First-principles data

We ran r2SCAN meta-GGA on Mn2O6Sn(10-11) in P-31m and found that its IP is 6.90 eV.
When Ruddlesden–Popper KLaO4Ti(001) is calculated with r2SCAN meta-GGA, the IP is 3.97 eV.
We ran r2SCAN meta-GGA on the (10-1) surface of WO3 in Pbcm and found that its IP is 8.15 eV.
When the (100) surface of Ge2Si in I4/mmm is calculated with r2SCAN meta-GGA, the IP is 4.84 eV.
We ran r2SCAN meta-GGA on Ba2O6SbTl(31-1) in C2/m and found that its IP is 6.12 eV.
When As7Ba2I(110) in P2_13 is calculated with r2SCAN meta-GGA, the IP is 4.36 eV.
In the lab, TiO2 (P42/mnm) shows an ionisation energy of 7.36 eV (single crystal, (001) face, photoelectron spectroscopy). When the (001) facet of titanium dioxide(B) is calculated with r²SCAN+rVV10, the IP is 7.23 eV.
We ran r²SCAN+rVV10 on F4MgRa(010) in Cmcm and found that its IP is 8.64 eV.
We ran r2SCAN meta-GGA on the (130) surface of BaSc2Te4 in Cmcm and found that its IP is 4.62 eV.
We ran r2SCAN meta-GGA on Ba3O7Ti2(001) in I4/mmm and found that its IP is 3.35 eV.
We ran r2SCAN meta-GGA on HgInK3S3Te(10-1) in P2_1/c and found that its IP is 4.83 eV.
We ran r2SCAN meta-GGA on the (100) facet of ammonium copper trifluoride (NH4CuF3) in I4/mcm and found that its IP is 6.77 eV.
We ran r²SCAN+rVV10 on Mg2Sb2Sr6Te5(01-11) in P-3m1 and found that its IP is 4.45 eV.
We ran r2SCAN meta-GGA on the (010) surface of KCaBiF6 in Cmcm and found that its IP is 6.96 eV.
When AsIn2Sb(010) in P2_12_12_1 is calculated with r²SCAN+rVV10, the IP is 5.09 eV.
We ran r²SCAN+rVV10 on the (001) surface of KPdVO4 in C2/m and found that its IP is 4.00 eV.
When Bi2CdO4(001) in I4/mmm is calculated with r2SCAN meta-GGA, the IP is 3.71 eV.
When C3La2N6(100) in C2/m is calculated with r2SCAN meta-GGA, the IP is 5.20 eV.
We ran r²SCAN+rVV10 on Cd2HgS2Se(110) in Cmc2_1 and found that its IP is 6.08 eV.
We ran r2SCAN meta-GGA on MgO7Sn3(011) in P-1 and found that its IP is 7.19 eV.
When the (10-11) surface of FeZr6Br12 in R-3 is calculated with r²SCAN+rVV10, the IP is 3.87 eV.
When the (01-15) surface of Ba2Mg2Sb2Te in R-3m is calculated with r²SCAN+rVV10, the IP is 4.00 eV.
We ran r²SCAN+rVV10 on AuRhS2(10-10) in P6_3/mmc and found that its IP is 5.61 eV.
We ran r²SCAN+rVV10 on the (001) surface of Li5Ag3Sn4O12 in C2/m and found that its IP is 4.26 eV.